GGA-PBE run on NbWMo2Ru2Al2 in P-4m2, Zn substituting for Al (site 1 of 2), 12.5% Zn finished: density of states within about 0.4 eV of the Fermi level = 0.902 states/eV per atom
r2SCAN+rVV10 run on WVS3Se in P3m1, Cl(Se), with 25% chlorine finished: density of states within about 0.4 eV of the Fermi level = 0.306 states/eV per atom
PBE+D3(BJ) run on MoZrS4 in P-6m2 finished: density of states within about 0.4 eV of the Fermi level = 0.188 states/eV per atom
GGA-PBEsol run on yttrium(III) phosphide in I4/mmm finished: density of states within about 0.4 eV of the Fermi level = 0.131 states/eV per atom, Drude plasma energy (mean over directions) = 2.527 eV, Drude plasma energy (in the basal plane) = 2.533 eV, Drude plasma energy (along c) = 2.517 eV, resistivity times mean free path, ρλ (mean over directions) = 54.62 10⁻¹⁶ Ω m², resistivity times mean free path, ρλ (in the basal plane) = 54.67 10⁻¹⁶ Ω m²
GGA-PBEsol run on monostrontium ruthenate in Imma finished: density of states within about 0.4 eV of the Fermi level = 0.529 states/eV per atom, spin polarisation near the Fermi level = -21.11 %, largest spin moment on one atom = 0.948 μB; vs observed: SrRuO3 (Pnma): ordered moment 1.4 μB (for Ru, neutron powder diffraction)
LDA run on WMoCo6 in P-6m2, Ni(Co) (site 1 of 2), with 16.7% nickel finished: density of states within about 0.4 eV of the Fermi level = 0.962 states/eV per atom, net spin moment of the cell = 0.009 μB, largest spin moment on one atom = 0.004 μB
r2SCAN+SOC run on Mo3Ag in P2/m finished: density of states within about 0.4 eV of the Fermi level = 0.728 states/eV per atom
GGA-PBE run on rock-salt HfC in Fm-3m finished: density of states within about 0.4 eV of the Fermi level = 0.148 states/eV per atom
r2SCAN+rVV10 run on TaWSi4 in C2/m finished: density of states within about 0.4 eV of the Fermi level = 0.230 states/eV per atom
GGA-PBEsol run on NbTi3Si4 in Pmmm, Va(Nb)^×, periodic cell with 32 atoms finished: density of states within about 0.4 eV of the Fermi level = 0.657 states/eV per atom
PBE+D3(BJ) run on HfNbS4 in P2/m, V substituting for Nb, 1 in 4 (remark: doubtful) finished: density of states within about 0.4 eV of the Fermi level = 0.381 states/eV per atom, net spin moment of the cell = 1.798 μB, largest spin moment on one atom = 1.409 μB
r²SCAN run on Li2AgSn in Fm-3m finished: density of states within about 0.4 eV of the Fermi level = 0.288 states/eV per atom